Calculated properties

chalcopyrite copper gallium diselenide, biaxially strained by +0.8% in the (001) plane / SevenNet-0 (machine-learned potential) / V/N 22.7 Å³/atom [measured: unstrained CuGaSe2 (I-42d): volume 21.76 Å³/atom (293 K, diffraction)]
MgCdZnO3 [P3m1] / MACE-MPA-0 (machine-learned potential) / elastic constant C44 20.13 GPa
HfCoVSi2 [#119], using the HfCoNiSi2 cell parameters / PBEsol / net magnetic moment μ 0.33 μ_B/atom
TaW2Mo [P2/m], +2% uniaxial strain along [010] / r2SCAN / N(E) within ~0.2 eV of EF 0.357 states/eV per atom / average electron speed at the Fermi level 7.799 10⁵ m/s / E_strain 6.149 meV/atom / σ_uniaxial (tensile > 0) 6.143 GPa
Mn3ZnO4 [#166] / PBEsol / N(E) within ~0.2 eV of EF 0.422 states/eV per atom / electron spin polarization in an energy window around EF 56.97 % / maximum local spin moment 3.967 Bohr magnetons
titanium orthosilicate (TiSiO4) [#65], under uniaxial strain of -2.25% in the [100] direction / r²SCAN0 / computed bandgap energy 3.77 eV
silver (Ag) [#166], at 2 gigapascals / SCC-DFTB (tight binding) / V/N 18.9 Å³/atom [measured: Ag (Fm-3m) at ambient pressure: volume 17.05 Å³/atom (293 K, diffraction)]
SbGaAs2 [#160] / PBE / E_f 0.00 eV per atom
magnesium metasilicate (MgSiO3) [#12] / PBEsol / V/N 10.1 Å³/atom [measured: MgSiO3 (Pbca): volume 10.40 Å³/atom (diffraction)]
In2GaSb3 [P3m1] / PET-OMAD-S (machine-learned potential) / G_Hill 21.73 GPa / VRH Young's modulus 55.87 GPa / elastic constant C11 75.73 GPa / elastic constant C12 28.42 GPa / elastic constant C13 24.74 GPa / elastic constant C33 83.04 GPa
8H-zinc sulfide [#186], biaxially strained by +2% in the (0001) plane / LDA / orientationally averaged effective hole mass (harmonic average) 0.353 mₑ [measured: unstrained ZnS (phase not stated): hole mass 0.58 m_e (300 K, zincblende and wurtzite not distinguished)]
anti-CdCl2-type cesium oxide / HSE06@PBE / computed direct band gap 2.949 eV [measured: smallest direct gap 2.2 eV (powder, 4.2 K, optical absorption)]